{"compound": "tetragonal NiCuLuBaO5", "space_group": "P4mm, No. 99", "method": "PBEsol", "volume [Å³/atom]": 11.8}
{"compound": "monoclinic Co2VHfB6", "space_group": "C2/m, No. 12", "method": "PBEsol", "remark": "without LO-TO splitting", "highest optical phonon frequency at Γ [1/cm]": 989}
{"compound": "D019 Co3Mo", "system": "ε_biax = +1% in the (0001) plane", "method": "HSE06", "remark": "doubtful: a reported test of magnetic order or of stability may not show what is said of it", "magnetic moment per atom [μB/atom]": 0.68}
{"compound": "β-PbO2", "space_group": "P42/mnm", "system": "+1.5% shear strain between [001] and [110]", "method": "TPSS", "calculated energy gap [eV]": 0.00, "experiment": "unstrained PbO2 (β, P42/mnm): optical gap 1.7 eV"}
{"compound": "trigonal ZnCd2S2Te", "space_group": "P3m1, No. 156", "method": "PET-OMat-S (machine-learned potential)", "elastic modulus C44 [GPa]": 16.12, "VRH Poisson's ratio": 0.337, "longitudinal wave speed cL in a polycrystal [km/s]": 3.756, "transverse wave speed cT in a polycrystalline solid [km/s]": 1.862, "elastic Debye temperature θD [K]": 206.7}
{"compound": "InGaNSb", "space_group": "P3m1", "method": "PBEsol", "remark": "doubtful", "⟨vF⟩ [10⁵ m/s]": 3.941}
{"compound": "orthorhombic Ir5CrSc6", "space_group": "Immm, No. 71", "system": "under 3 GPa", "method": "PBEsol", "magnetic moment per atom [μB/atom]": 0.24}
{"compound": "cubic IrCuCoTi", "space_group": "F-43m, No. 216", "method": "revTPSS", "magnetic moment per atom [μB/atom]": 0.32}
{"compound": "InAlS2Se", "space_group": "Cmc21", "system": "-1.5% biaxial strain in the (010) plane", "method": "r2SCAN+D3(BJ)", "remark": "doubtful", "directionally averaged hole effective mass (harmonic mean) [m_0]": 0.855}
{"compound": "triclinic MnAgO2", "space_group": "P-1, No. 2", "method": "PBE0", "largest atomic spin magnetic moment [μB]": 3.732}
{"compound": "GaPO4", "space_group": "C2/m", "method": "r²SCAN", "volume [Å³/atom]": 11.1, "experiment": "GaPO4 (P3121): volume 12.60 Å³/atom (173 K, diffraction)"}
{"compound": "cubic TiBaO3", "system": "under 4 GPa", "method": "r²SCAN", "volume [Å³/atom]": 12.5, "experiment": "TiBaO3 (Pm-3m) at ambient pressure: volume 12.89 Å³/atom (diffraction)"}
{"compound": "trigonal OsMoKO6", "space_group": "P312, No. 149", "method": "LDA", "calculated energy gap [eV]": 0.00}
{"compound": "ScInPo2", "space_group": "P-3m1", "method": "WC", "formation energy from the elements [eV/atom]": -0.61}
{"compound": "orthorhombic Cu3IrTa4", "space_group": "Pmmm, No. 47", "method": "SevenNet-0 (machine-learned potential)", "remark": "without LO-TO splitting", "highest optical phonon frequency at Γ [1/cm]": 229}
{"compound": "CuTlTe2", "space_group": "I-42d", "system": "+2.25% shear strain between [100] and [001]", "method": "PBEsol", "mean density of states in a window of roughly ±0.2 eV centred on EF [states/eV per atom]": 0.135, "strain energy Es [meV/atom]": 1.138, "shear stress σs [GPa]": 0.516}